Calculated properties

Measurements on unstrained RbBr (Fm-3m) find a volume of 40.65 Å³/atom (diffraction). When rock-salt RbBr (biaxial ε_∥ = -1.5%, (110) plane) is calculated with LDA, the volume is 37.1 Å3/atom.